Task: estimate the r2SCAN result for LiF [Fm-3m] (on the r2SCAN+D4 structure) (remark: of the electrons alone, at long wavelengths).
Answer: refractive index (RI) 1.41 and optical birefringence 0.000
As measured, it has a refractive index of 1.445 (single crystal, at 193.5 nm).

Q: What does r2SCAN+rVV10 give for lacunar spinel GaV4Se8 [F-43m]?
A: The a is 10.148 angstrom.
In experiments on it, a = 10.135 Å (diffraction).

Q: What does HSE06+D3 give for nickel orthoborate kotoite (remark: D3 may have made this false)?
A: The static dielectric constant is 7.2.

Q: What does MS2 give for 3C-SiC [F-43m]?
A: The calculated band-gap energy is 1.66 eV.
Experiment gives it a band gap of 2.39 eV (3C, 298 K).

Q: What does HSE06 give for cesium tetrachlorocuprate(II) [Pnma]?
A: The calculated smallest valence-to-conduction band separation at the same k-point is 2.70 eV.

Q: What does optB86b-vdW give for L21 AlHfNi2?
A: The site-resolved spin magnetic moment of Ni is 0.00 μB.

Task: estimate the optB86b-vdW result for schafarzikite (FeSb2O4).
Answer: calculated band-gap energy 0.00 eV

Task: estimate the MS2 result for monoclinic cupric fluoride.
Answer: volume 11.7 Å3/atom
Experimentally, it has a volume of 11.57 Å³/atom (diffraction).